At the rVV10 level, Hf3SnO8 (space group I-42m) shows a theoretical energy gap of 3.85 eV.
At the DFT (r2SCAN) level, cubic BaSrNb2O6 (space group #225) shows a lowest optical-branch frequency at the BZ center (negative for an imaginary mode) of 89.90 cm⁻¹.
According to PBEsol+D3(BJ), β-TeO3 (-1.5% uniaxial strain parallel to [0001]) has a theoretical energy gap of 1.57 eV. In the lab, unstrained TeO3 (VF3-type rhombohedral (phase I, beta-TeO3), R-3c) shows a band gap of 3.25 eV (powder).
At the r2SCAN+rVV10 level, trigonal HfMoS3Te (space group #156) shows a DOS near EF (about ±0.2 eV) of 0.304 states/eV per atom.
At the r2SCAN+rVV10 level, Sr2HgI4 (space group R-3m) (remark: without LO-TO splitting) shows a highest optical phonon frequency at Γ of 158 cm⁻¹.
According to PET-OMat-S (machine-learned potential), rhombohedral MgZnSe2 (space group #160) has a bulk elastic modulus of 49 GPa.
At the hybrid DFT (HSE06) level, ZrMn2O6 (space group P-31m) (at 2.5 GPa) (remark: not the ground state) shows a theoretical energy gap of 3.59 eV.
According to DFT (LDA), Sn2PbGeSe8 (space group P2/m) (remark: doubtful: it includes the strain energy of another functional's geometry) has an E_form of -0.15 eV/atom.